First-principles data

Y4AlS3 (I4/mmm, No. 139) | hybrid DFT (HSE06) | density of states within about 0.2 eV of the Fermi level: 0.219 states/eV per atom | shear modulus (Hill average): 52.15 GPa | Young's modulus (Hill average): 128.4 GPa | elastic constant C11: 193.0 GPa | elastic constant C12: 24.08 GPa | elastic constant C13: 22.34 GPa
BaCr2O5 (Pmmn, No. 59), +4.5% uniaxial strain along [001], other dimensions held | HISS | net moment: 0.00 μB/atom
FeRu2Ga (Fm-3m, No. 225), at 6 GPa | v2-sregTM | density of states within about 0.2 eV of the Fermi level: 0.743 states/eV per atom | mean Fermi velocity: 3.118 10⁵ m/s | spin polarisation near the Fermi level: 74.73 % | largest spin moment on one atom: 2.694 μB
C16H10CdN4O2 (P-1) | HSE06+D3 | calculated band gap: 3.48 eV
MoCu (Pmma, No. 51) | optB88-vdW | density of states within about 0.2 eV of the Fermi level: 0.732 states/eV per atom | mean Fermi velocity: 3.858 10⁵ m/s
Mn4P3 (C2/m, No. 12), at 12 GPa | SOGGA | calculated band gap: 0.00 eV
LaCdIn2Al4 (P4/mmm, No. 123), +1.5% uniaxial strain along [110] | SevenNet-0 (machine-learned potential) | volume: 23.7 Å³/atom
Nb2MnTe4 (C2/m, No. 12), spins up-up-down | mBEEF | largest spin moment on one atom: 4.100 μB | energy relative to the parallel start: -13.67 meV per Mn atom
Sr2AuAsO6 (C2/m, No. 12) | hybrid DFT (HSE06) | energy of formation: -1.74 eV/atom
Ti4NiGaN2 (P-6m2, No. 187) | PET-OMat-S (machine-learned potential) | volume: 12.5 Å³/atom
CsKIn2F6 (R3, No. 146), +2.4% biaxial strain in the (10-10) plane | HLE17 (remark: doubtful) | mean electron mass: 0.82 m_e
AlPS2Se2 (P1) | PET-OMat-S (machine-learned potential) | volume: 25.9 Å³/atom
Zr5NbSi4 (P4/m, No. 83) | DFT-PBEsol | reflectance at 589 nm: 50.21 % | refractive index at 589 nm: 3.272 | extinction coefficient at 589 nm: 2.834 | refractive index at 193 nm: 2.080 | extinction coefficient at 193 nm: 2.542
TiPdTe4 (Cm, No. 8) | r2SCAN+rVV10 | mean distance from the Ti site to its 6 nearest neighbours: 2.755 Å
VPO5 (C2/c) | LDA+U | volume: 10.6 Å³/atom; vs experimental value: VPO5 (Pnma): volume = 11.87 Å³/atom (diffraction)
Ta3Ti4 (I4/mmm) | DFT-PBEsol | density: 10.34 g/cm³ | mean distance to the nearest neighbour: 2.787 Å | lattice constant a: 3.252 Å | lattice constant c: 22.32 Å | mean distance from the Ti site to its 8 nearest neighbours: 2.801 Å
MoPt2Se5Te (Cm, No. 8), +0.75% uniaxial strain along [010] | optPBE-vdW | volume: 24.4 Å³/atom
Sc2CuAgO4 (C2/m, No. 12), at 3 GPa | DFT (r2SCAN) | hole mass (harmonic mean over directions): 1.312 m_e
Rb3K2LiP2 (R-3m) | hybrid DFT (HSE06) | energy of formation: -0.29 eV/atom
Be5Fe (F-43m, No. 216), +3% uniaxial strain along [001], other dimensions held | DFT (LDA) | density of states within about 0.2 eV of the Fermi level: 0.561 states/eV per atom | spin polarisation near the Fermi level: -44.86 % | largest spin moment on one atom: 1.094 μB | magnetocrystalline anisotropy (positive for an easy axis): 0.005 meV/atom | magnetocrystalline anisotropy per volume (positive for an easy axis): 0.098 MJ/m³ | orbital moment of the most magnetic element: 0.112 μB
Zr3Ge4 (Cmcm, No. 63), -1% biaxial strain in the (100) plane | DFT (r2SCAN) | volume: 18.6 Å³/atom
SrHfSb (I4/mmm) | SevenNet-l3i5 (machine-learned potential) | energy of formation: -0.58 eV/atom
PtAuO2 (P2/m, No. 10) | SevenNet-l3i5 (machine-learned potential) | shear modulus (Hill average): 30.33 GPa | Young's modulus (Hill average): 83.05 GPa | Poisson's ratio (Hill average): 0.369 | longitudinal speed of sound in a polycrystal: 3.486 km/s | transverse speed of sound in a polycrystal: 1.587 km/s | elastic Debye temperature: 217.8 K
CsLiIrCl6 (P312) | MVS | density of states within about 0.2 eV of the Fermi level: 0.656 states/eV per atom | spin polarisation near the Fermi level: -98.16 % | largest spin moment on one atom: 0.568 μB
hcp Al | OFR2 | volume: 15.9 Å³/atom; vs experimental value: Al (Fm-3m): volume = 16.60 Å³/atom (diffraction)
Y3InN2 (P6_3/mmc, No. 194) | PET-MAD-S 1.6 (machine-learned potential) | bulk modulus: 108 GPa
Ag2Rh5 (I4/mmm, No. 139) | DFT-PBEsol | bulk modulus: 217 GPa
Hf2ZrNiSi4 (Pmm2) | DFT (r2SCAN) | density of states within about 0.2 eV of the Fermi level: 0.337 states/eV per atom
Co3N (P6_322, No. 182), -1.6% biaxial strain in the (10-10) plane | DFT-PBEsol | lattice constant c: 4.205 Å | density: 8.717 g/cm³ | mean distance to the nearest neighbour: 1.832 Å | shortest distance from N to its first shell of neighbours: 1.828 Å | longest distance from N to its first shell of neighbours: 1.847 Å | strain normal to the (10-10) plane: 1.743 %; vs experimental value: unstrained Co3N (hexagonal close-packed): density = 7.92 g/cm³
K2AgAuO2 (C2/m, No. 12) | DFT (r2SCAN) | bulk modulus: 16 GPa
FePd6Sb (P4/mmm, No. 123), +1.5% biaxial strain in the (001) plane | DFT (LDA) | net moment: 0.55 μB/atom
Ti6ZnSn (P4/mmm), -2% uniaxial strain along [001] | vdW-DF3-opt1 | density of states within about 0.4 eV of the Fermi level: 1.347 states/eV per atom